Calculated properties

compound, space group, case, observed, theory, result
Na3Ag2Cl5, R-3m, -, -, DFT-PBE, a 4.031 Å; c 48.24 Å; mass density 3.389 g cm⁻³; mean nearest-neighbor separation 2.822 Å; min. internuclear distance 2.810 Å
SnGeSi, P-3m1, "P substituting for Si, 1 in 8", -, DFT-PBEsol, a 4.168 Å; c 10.12 Å; mean distance between the dopant and its 4 nearest neighbours 2.465 Å; relative change in mean atomic volume -0.171 %
ReS4Sn, -, sheet, -, DFT-PBE, a 3.316 Å; cell parameter along the b axis 6.276 Å; mean nearest-neighbor separation 2.435 Å; thickness between the outermost atoms 3.151 Å; avg. distance from Re to its 6 NNs 2.403 Å
trigonal Bi3Ga2In, P3m1, -, -, DFT-PBE, a 4.642 Å; c 11.41 Å
trigonal strontium digermanide, -, "Ca-for-Sr substitution, 1 out of 9", -, DFT-PBE, a 4.157 Å; c 5.159 Å; mean distance between the dopant and its 6 nearest neighbours 3.152 Å; relative change in mean atomic volume -0.944 %
trigonal C2HfNb, P3m1, -, -, DFT-r2SCAN, a 3.197 Å; c 5.320 Å
trigonal Co2NiSi6, P-3m1, "Ge-for-Si substitution (next to 3 Co, 1 Ni and 6 Si), 16.7% Ge doping", -, DFT (LDA), a 3.767 Å; c 9.300 Å; mean distance between the dopant and its 10 nearest neighbours 2.548 Å; relative change in mean atomic volume 2.388 %
rhombohedral AsCdClZn, R3m, -, -, DFT-PBEsol, a 4.131 Å; c 20.68 Å
tetragonal C8Si5Zr3, P-4, "Al-for-Si substitution (site 4 of 4), 1 out of 10", -, DFT (LDA), a 5.061 Å; c 7.166 Å; mean distance between the dopant and its 4 nearest neighbours 2.057 Å; relative change in mean atomic volume -4.935 %
orthorhombic AlAsPt2Ti2, Pmn2_1, -, -, DFT-PBEsol, a 3.851 Å; cell parameter along the b axis 6.379 Å; c 7.517 Å
rhombohedral ordered K0.5Na0.5I, R-3m, -, -, DFT-PBEsol, a 4.720 Å; c 23.43 Å
monoclinic Mo3Te8V, Pm, -, -, r²SCAN+D3(BJ), a 6.358 Å; cell parameter along the b axis 3.505 Å; c 13.44 Å
Sn2GeSi5, Cm, -, -, DFT-PBE, a 8.149 Å; cell parameter along the b axis 8.214 Å; c 5.805 Å
trigonal CoNiPt, P3m1, "Cu-for-Ni substitution, 11.1% Cu doping", -, DFT-PBEsol, a 2.621 Å; c 6.216 Å; mean distance between the dopant and its 12 nearest neighbours 2.593 Å; relative change in mean atomic volume 0.226 %
cubic MgAgSb (magnesium silver antimonide), F-43m, "Ge-for-Sb substitution, 1 out of 8", -, DFT-r2SCAN, a 6.461 Å; mean distance between the dopant and its 4 nearest neighbours 2.709 Å; relative change in mean atomic volume -2.098 %
monoclinic ordered Sn0.5Ge0.5O2, P2_1/c, -, -, DFT-PBE, a 5.537 Å; cell parameter along the b axis 4.694 Å; c 5.553 Å; mass density 6.355 g cm⁻³; mean nearest-neighbor separation 1.934 Å; angle between the a and c axes of the conventional cell 112.4 degrees
wilkmanite (trinickel tetraselenide), -, -, "a = 12.15 Å (powder, diffraction, on the paper's own axes), density = 6.96 g/cm³ (wilkmanite, X-ray density)", DFT-PBE, a 11.98 Å; cell parameter along the b axis 3.678 Å; c 6.210 Å; mass density 6.923 g cm⁻³; mean nearest-neighbor separation 2.429 Å; angle between the a and c axes of the conventional cell 120.4 degrees
Hf2ZrS6, C2/m, -, -, PBE+D3(BJ), a 13.10 Å; cell parameter along the b axis 3.616 Å; c 8.504 Å; mass density 5.445 g cm⁻³; mean nearest-neighbor separation 2.541 Å; angle between the a and c axes of the conventional cell 104.0 degrees
monoclinic Cu2InO4Sc, P2/m, "Si-for-In substitution, 1 out of 4", -, DFT-PBEsol, a 5.525 Å; cell parameter along the b axis 3.193 Å; c 6.015 Å; mean distance between the dopant and its 6 nearest neighbours 1.823 Å; relative change in mean atomic volume -3.942 %
Al3GaN4, Pm-3m, "Se substituting for N (next to 6 Al), 1 in 16", -, DFT-PBEsol, a 4.201 Å; mean distance between the dopant and its 6 nearest neighbours 2.317 Å; relative change in mean atomic volume 7.971 %
zinc blende gallium arsenide, F-43m, -, "a = 5.654 Å (zinc blende, 300 K), density = 5.31 g/cm³ (zincblende, 300 K)", DFT-PBE, a 5.768 Å; mass density 5.007 g cm⁻³; mean nearest-neighbor separation 2.498 Å; min. internuclear distance 2.498 Å
Ge7Si, P3m1, -, -, DFT-PBE, a 4.044 Å; c 13.26 Å
BP (boron phosphide), -, "(110) film, thickness t ≈ 11 Å", -, DFT-PBE, a 3.215 Å; cell parameter along the b axis 4.547 Å; mean nearest-neighbor separation 1.939 Å; thickness between the outermost atoms 9.924 Å
hexagonal ordered InGa0.5Al0.5O3, P-6m2, "Cd-for-Ga substitution, 1 out of 4", -, DFT-PBEsol, a 3.326 Å; c 12.03 Å; mean distance between the dopant and its 5 nearest neighbours 2.110 Å; relative change in mean atomic volume 2.434 %
rhombohedral Al4Ni3Pt, R3, "Ga-for-Al substitution (next to 6 Al, 6 Ni and 1 Pt), 6.25% Ga doping", -, DFT-PBEsol, a 6.580 Å; c 8.115 Å; mean distance between the dopant and its 13 nearest neighbours 2.689 Å; relative change in mean atomic volume 0.037 %
rhombohedral antimony triiodide, -, "Zn-for-Sb substitution, 1 out of 8", -, r²SCAN+D3(BJ), a 7.354 Å; c 20.76 Å; mean distance between the dopant and its 6 nearest neighbours 2.855 Å; relative change in mean atomic volume -2.733 %
hexagonal S4TaW, P-6m2, "I-for-S substitution (next to 3 Ta), 1 out of 16", -, PBE+D3(BJ), a 3.244 Å; c 12.36 Å; mean distance between the dopant and its 3 nearest neighbours 2.815 Å; relative change in mean atomic volume 3.771 %
VSiC2, P3m1, "P substituting for C (next to 1 Si and 3 V), 12.5% P", -, DFT-PBE, a 3.155 Å; c 5.482 Å; mean distance between the dopant and its 4 nearest neighbours 2.271 Å; relative change in mean atomic volume 6.091 %
anatase-type SnO2, I41/amd, "Bi substituting for Sn, 1 in 10", -, DFT (LDA), a 4.006 Å; c 10.35 Å; mean distance between the dopant and its 6 nearest neighbours 2.167 Å; relative change in mean atomic volume 2.727 %
rhombohedral ordered In0.5Ga0.5S, R3m, -, -, PBE+D3(BJ), a 3.724 Å; c 23.70 Å; mass density 4.353 g cm⁻³; mean nearest-neighbor separation 2.442 Å; average spacing between adjacent layers 7.899 Å
ScAlN2, P3m1, "C substituting for N (next to 3 Al and 1 Sc), 1 in 18", -, DFT-PBEsol, a 3.350 Å; c 5.075 Å; mean distance between the dopant and its 4 nearest neighbours 2.083 Å; relative change in mean atomic volume 0.554 %
monoclinic AlTaO4 (aluminum tantalate), C2/m, -, "a = 12.135, b = 3.776, c = 6.449 Å (database entry for the structure in Z. Anorg. Allg. Chem. 596, on the paper's own axes); AlTaO4 (alumotantite, Pbcn): density = 7.47 g/cm³", DFT-PBE, a 12.28 Å; cell parameter along the b axis 3.819 Å; c 6.518 Å; mass density 6.199 g cm⁻³; mean nearest-neighbor separation 1.884 Å; angle between the a and c axes of the conventional cell 107.7 degrees